Computed values

Formula  Symmetry  Theory  Volume per atom [Å³/atom]  experimental value
Cr2CoO4 spinel  -  rev-vdW-DF2  10.2  volume = 10.34 Å³/atom (diffraction)
TiCu2Rb2S4  P4_2/mcm  r²SCAN  23.3  volume = 22.95 Å³/atom (153 K, diffraction)
In4Te3  Pnnm  r²SCANh  33.3  volume = 31.62 Å³/atom (diffraction)
La2O6S  C2/c  r²SCANh  13.7  -
tetragonal TlS  I4/mcm  vdW-DF3-opt2  26.0  volume = 25.76 Å³/atom (diffraction)
W5B21  P6_3/m  B3LYP  8.6  -
L21 GaMnRu2  -  optB86b-vdW  13.2  -
2-MnP4  -  OFR2  14.5  volume = 14.61 Å³/atom (diffraction)
NaCl-type LuN  -  BLYP  13.9  volume = 13.53 Å³/atom (diffraction)
foordite (Nb2SnO6)  -  LAK  13.4  volume = 12.87 Å³/atom (diffraction)
PdGd  Cmcm  r²SCAN  22.9  volume = 22.41 Å³/atom (diffraction)
C15 Ir2Ho  -  HSE06+D3  16.9  volume = 17.60 Å³/atom (diffraction)